First-principles data

tetragonal HfZr₄ (No. 87) by DFT (LDA) => density of states within about 0.2 eV of the Fermi level 1.386 states/eV per atom
tetragonal SrPtPdGa₂ (No. 119) by DFT-HSE06 => density of states within about 0.2 eV of the Fermi level 0.393 states/eV per atom
Sr2MnO3 (Immm) by r2SCAN+rVV10 => density of states within about 0.2 eV of the Fermi level 0.106 states/eV per atom, spin polarisation near the Fermi level 4.49 %, largest spin moment on one atom 3.216 μB
tetragonal Pt₂AgGa (No. 139) by MS2 => density of states within about 0.2 eV of the Fermi level 0.264 states/eV per atom, mean Fermi velocity 9.788 10⁵ m/s
orthorhombic Ca₃PdAs₄ (No. 71) by BEEF-vdW (remark: doubtful) => density of states within about 0.2 eV of the Fermi level 0.312 states/eV per atom
orthorhombic InB₃Sb₂As₂ (No. 38) by DFT-PBEsol => density of states within about 0.2 eV of the Fermi level 0.191 states/eV per atom
trigonal YPd₂AlGa₂ (No. 164), on the lattice of YPd2ZnGa2 by DFT-HSE06 => density of states within about 0.2 eV of the Fermi level 0.383 states/eV per atom
rhombohedral Ge₃C (No. 160), -0.75% uniaxial strain along [11-20] by DFT-HSE06 => density of states within about 0.2 eV of the Fermi level 0.076 states/eV per atom
hexagonal NbCd₂ (No. 191) by HISS+SOC => density of states within about 0.2 eV of the Fermi level 0.544 states/eV per atom, mean Fermi velocity 2.992 10⁵ m/s
tetragonal PdAg₈ (No. 139) by r2SCAN+rVV10 => density of states within about 0.2 eV of the Fermi level 0.245 states/eV per atom
orthorhombic Nb₃MoRu₂ (No. 65), +1.5% biaxial strain in the (001) plane by AM05 => density of states within about 0.2 eV of the Fermi level 0.788 states/eV per atom
tetragonal CaAu₅Zn (No. 119), on the lattice of SrAu5Zn by HSE12s+SOC (remark: doubtful) => density of states within about 0.2 eV of the Fermi level 0.324 states/eV per atom
trigonal NiAu₂AgIn (No. 156) by TM => density of states within about 0.2 eV of the Fermi level 0.495 states/eV per atom
orthorhombic LaCeIr₂Ga₆ (No. 38), +2% biaxial strain in the (001) plane by PBEsol+SOC => density of states within about 0.2 eV of the Fermi level 1.324 states/eV per atom
W3NbC4 (Amm2) by DFT (LDA) => density of states within about 0.2 eV of the Fermi level 0.387 states/eV per atom
tetragonal NbPd (No. 129) by DFT (LDA) => density of states within about 0.2 eV of the Fermi level 0.768 states/eV per atom, mean Fermi velocity 3.753 10⁵ m/s
monoclinic Pd₃TeS₃Se₂ (No. 8) by vdW-DF-cx (remark: doubtful: the average over energy may be far from the value at the Fermi level itself, and can even change the other way) => density of states within about 0.2 eV of the Fermi level 0.410 states/eV per atom
rhombohedral SrMg₂Rh (No. 160) by DFT-PBEsol => density of states within about 0.2 eV of the Fermi level 0.482 states/eV per atom, mean Fermi velocity 5.147 10⁵ m/s, shear modulus (Hill average) 16.77 GPa, Young's modulus (Hill average) 44.11 GPa, elastic constant C11 74.75 GPa, elastic constant C12 42.48 GPa
AlB2-type CrB₂ by DFT-PBEsol => density of states within about 0.2 eV of the Fermi level 0.862 states/eV per atom, mean Fermi velocity 2.708 10⁵ m/s, spin polarisation near the Fermi level 56.25 %, largest spin moment on one atom 0.544 μB [measured: ordered moment = 0.5 μB (for Cr, in a cycloidal order, by neutron scattering, on a very thin sample)]
tetragonal MgMo₂Pt₃ (No. 123) by MS-B86bl (remark: doubtful: the average over energy may be far from the value at the Fermi level itself, and can even change the other way) => density of states within about 0.2 eV of the Fermi level 0.661 states/eV per atom
CrMo3Ru2 (R-3m), +2.4% biaxial strain in the (11-20) plane, other dimensions held by DFT-r2SCAN (remark: doubtful) => density of states within about 0.2 eV of the Fermi level 0.662 states/eV per atom
orthorhombic MoNi (No. 51) by DFT-r2SCAN => density of states within about 0.2 eV of the Fermi level 0.845 states/eV per atom, mean Fermi velocity 3.382 10⁵ m/s
trigonal SnSi₇ (No. 156), -0.8% uniaxial strain along [1-100] by DFT-r2SCAN => density of states within about 0.2 eV of the Fermi level 0.066 states/eV per atom, energy relative to the unstrained cell 0.549 meV/atom, uniaxial stress, positive in tension -1.048 GPa
TiRhAl2 (P4mm), on the lattice of TiAgAl2 by PBEsol+SOC => density of states within about 0.2 eV of the Fermi level 0.711 states/eV per atom, mean Fermi velocity 2.683 10⁵ m/s
orthorhombic LaLuPt₂ (No. 38) by WC => density of states within about 0.2 eV of the Fermi level 0.602 states/eV per atom, mean Fermi velocity 4.855 10⁵ m/s
hexagonal HfZr₂ (No. 191) by DFT-r2SCAN => density of states within about 0.2 eV of the Fermi level 0.701 states/eV per atom, mean Fermi velocity 3.728 10⁵ m/s, Drude plasma energy (mean over directions) 3.822 eV, Drude plasma energy (in the basal plane) 3.692 eV, Drude plasma energy (along c) 4.068 eV, resistivity times mean free path, ρλ (mean over directions) 15.25 10⁻¹⁶ Ω m²
orthorhombic Au₃Ag₄ (No. 71), +3.6% uniaxial strain along [010] by SOGGA => density of states within about 0.2 eV of the Fermi level 0.245 states/eV per atom, energy relative to the unstrained cell 4.669 meV/atom, uniaxial stress, positive in tension 2.644 GPa
tetragonal ScPdCuGe₂ (No. 119) by WC => density of states within about 0.2 eV of the Fermi level 0.365 states/eV per atom
Zn2Ga2Sn (P-3m1), on the lattice of Au2Ga2Sn by DFT-PBEsol => density of states within about 0.2 eV of the Fermi level 0.392 states/eV per atom, Drude plasma energy (mean over directions) 8.898 eV, Drude plasma energy (in the basal plane) 8.335 eV, Drude plasma energy (along c) 9.927 eV, resistivity times mean free path, ρλ (mean over directions) 8.106 10⁻¹⁶ Ω m², resistivity times mean free path, ρλ (in the basal plane) 9.121 10⁻¹⁶ Ω m²
trigonal HfSeTe (No. 156), at 1.5 GPa by r2SCAN+D3(BJ) => density of states within about 0.2 eV of the Fermi level 0.186 states/eV per atom
tetragonal ZrSnTe (No. 129) by rSCAN (remark: doubtful) => density of states within about 0.2 eV of the Fermi level 0.189 states/eV per atom
tetragonal RhCu₂Al₄ (No. 139) by DFT (LDA) => density of states within about 0.2 eV of the Fermi level 0.307 states/eV per atom